{"formula": "Co2Hf3Ge4", "sg": "C2/m", "xc": "PET-OMat-S (machine-learned potential)", "heat of formation [eV/atom]": -0.54}
{"formula": "Ca3LaNi8", "sg": "R3m, #160", "xc": "SevenNet-0 (machine-learned potential)", "heat of formation [eV/atom]": -0.24}
{"formula": "copper germanium selenide (Cu2GeSe3)", "sg": "Cmc2_1, #36", "xc": "vdW-DF-cx", "remark": "doubtful: it includes the strain energy of another functional's geometry", "heat of formation [eV/atom]": -0.11, "measured": "Cu2GeSe3 (Cc): formation enthalpy = -0.3 eV per atom (at 298 K, by electromotive force measurements)"}
{"formula": "Y6Al2C", "sg": "Fm-3m", "xc": "r2SCAN+SOC", "remark": "doubtful: it includes the strain energy of another functional's geometry", "heat of formation [eV/atom]": -0.42}
{"formula": "Ca3Ni4In4", "sg": "I-43m", "xc": "LDA", "remark": "doubtful: it includes the strain energy of another functional's geometry", "heat of formation [eV/atom]": -0.34}
{"formula": "In7GaSe8", "sg": "Cm, #8", "xc": "rVV10", "heat of formation [eV/atom]": -0.48}
{"formula": "Nb6Mo5Ru", "sg": "Immm, #71", "xc": "rev-vdW-DF2", "remark": "doubtful: it includes the strain energy of another functional's geometry", "heat of formation [eV/atom]": -0.18}
{"formula": "Sr3Lu4O9", "sg": "R3, #146", "xc": "HSE06", "heat of formation [eV/atom]": -3.35}
{"formula": "YSiTe3", "sg": "P-31m, #162", "xc": "r2SCAN+D3(BJ)", "heat of formation [eV/atom]": -0.92}
{"formula": "Mg2NbN3", "sg": "C2/c", "xc": "WC", "remark": "doubtful: it includes the strain energy of another functional's geometry", "heat of formation [eV/atom]": -1.13}
{"formula": "BaSr2V2O8", "sg": "R3m, #160", "xc": "r2SCAN", "heat of formation [eV/atom]": -3.15}
{"formula": "SrAu2SnSe2S2", "sg": "C2, #5", "xc": "BLYP", "remark": "doubtful: it includes the strain energy of another functional's geometry", "heat of formation [eV/atom]": -0.69}